Computed values

When a neutral Ru monovacancy in LaYRu4 (F-43m, No. 216) (supercell of 24 atoms) is calculated with optPBE-vdW, the density of states N(E) averaged over approximately EF ± 0.4 eV is 1.263 states/eV per atom.
We ran optPBE-vdW on Pt2PdNi6(100) (P4_2/mnm, No. 136) (slab thickness = 3.8 Å) (remark: doubtful: it includes the strain energy of another functional's geometry) and found that its specific surface energy is 2.17 J/m2.
We ran HSE06 on Te substituting for Nb (6-fold site) in Ba5Nb4O15 (P-3m1) (1 in 4) and found that its computed largest energy gap near the Fermi level is 2.184 eV, its computed occupied-unoccupied gap is 1.058 eV, its net spin magnetic moment per cell is 1 μB and its largest atomic spin magnetic moment is 0.173 μB. As measured, Ba5Nb4O15 (P-3m1) has an optical gap of 3.91 eV (at an unstated temperature, from the onset of diffuse reflectance, on a powder).
We ran HSE06 on a S dopant on an As site in K2Ca2PAs (P4mm, No. 99) (1 in every 4 substituted) and found that its computed largest energy gap near the Fermi level is 1.866 eV and its computed occupied-unoccupied gap is 0.000 eV.
We ran r2SCAN on a neutral Zn monovacancy (site 3 of 5) in Mg3Zn5S8 (P3m1, No. 156) (supercell of 48 atoms) and found that its computed largest energy gap near the Fermi level is 2.672 eV and its computed occupied-unoccupied gap is 0.000 eV.
When a Pd dopant on an Ir site in PuIr3B2 (P6/mmm, No. 191) (1 in every 18 substituted) is calculated with r2SCAN, the density of states N(E) averaged over approximately EF ± 0.4 eV is 0.540 states/eV per atom, the spin polarization near the Fermi level is 49.55 %, the net spin magnetic moment per cell is 30.45 μB and the largest atomic spin magnetic moment is 5.155 μB.
We ran revTPSS on Mg2Ti3In (Amm2, No. 38) and found that its density of states N(E) averaged over approximately EF ± 0.4 eV is 1.047 states/eV per atom.
When ReNi4 (I4/m, No. 87) is calculated with r2SCAN-L, the density of states N(E) averaged over approximately EF ± 0.4 eV is 0.890 states/eV per atom.
When Pb3Sn3S2Se4(10-10) (P-3m1, No. 164) (slab thickness = 7.3 Å) is calculated with HSE06, the CBM depth below vacuum is 4.06 eV.
We ran mBEEF on KTlCl2(11-20) (R3m, No. 160) (slab thickness = 6.5 Å) (remark: doubtful: it includes the strain energy of another functional's geometry) and found that its specific surface energy is 0.21 J/m2.
When neutral Sn on the Ge site in SrNiSnGe2 (I4mm, No. 107) (25-atom cell, μi = μi(pure element)) is calculated with PET-MAD-S 1.6 (machine-learned potential), the defect formation energy is 0.08 eV.
We ran PBEsol on a neutral N interstitial in CrMoCN (P-3m1) (32-atom cell) and found that its density of states N(E) averaged over approximately EF ± 0.4 eV is 0.367 states/eV per atom.